With vdW-DF-cx, we obtain for KZnAs (P63/mmc, hexagonal) an average volume per atom of 25.7 Å3/atom. In the lab, it shows a volume of 26.43 Å³/atom (diffraction). Calculations on Zn2Cd3SSe4 (Imm2, orthorhombic) ((001)-plane biaxial strain: +0.75%) with DFT-PBEsol yield an average volume per atom of 25.1 Å3/atom. Calculations on Sr2FeO2F2 (I4/mmm, tetragonal) with DFT-PBEsol yield an average volume per atom of 14.1 Å3/atom. With DFT-HSE06, we obtain for Li2Hg2PSb (R3m, rhombohedral) (uniaxial strain ε = -0.5% along [1-100]) an average volume per atom of 21.8 Å3/atom. Calculations on Mg2SnSe4 (I-42m, tetragonal) with r2SCAN+SOC yield an average volume per atom of 29.0 Å3/atom. With DFT-r2SCAN, we obtain for Co5Si (Amm2, orthorhombic) an average volume per atom of 10.7 Å3/atom. With DFT-r2SCAN, we obtain for HfVSi2O7 (C2, monoclinic) (pressure: 1.5 GPa) an average volume per atom of 11.5 Å3/atom. Calculations on VW (Fd-3m, cubic) with PET-OMAD-S (machine-learned potential) yield an average volume per atom of 14.4 Å3/atom. With DFT-HSE06, we obtain for SnPb5Te6 (P-31m, trigonal) an average volume per atom of 34.8 Å3/atom. With DFT (LDA), we obtain for AgLaF4 (P4/mmm) an average volume per atom of 14.9 Å3/atom. Calculations on SrPt2GaAl (I-4m2, tetragonal) with DFT-PBEsol yield an average volume per atom of 19.6 Å3/atom. With DFT-PBEsol, we obtain for Ba3SSe2 (P-3m1, trigonal) an average volume per atom of 33.9 Å3/atom. Calculations on MgZnGeS4 (I-4, tetragonal) (uniaxial strain ε = +2.4% along [110]) with PET-OMat-S+D3(BJ) (machine-learned potential) yield an average volume per atom of 21.3 Å3/atom. Calculations on FeB-type MnB (Pnma) with PET-OMat-S (machine-learned potential) yield an average volume per atom of 8.4 Å3/atom. Experimentally, it has a volume of 8.58 Å³/atom (diffraction). With PET-OMat-S (machine-learned potential), we obtain for YZnPO (R-3m, rhombohedral) an average volume per atom of 16.7 Å3/atom. Calculations on Cu3AsTe2Se2 (C2, monoclinic) (uniaxial strain ε = +1% along [001]) with HSEsol+SOC yield an average volume per atom of 23.2 Å3/atom.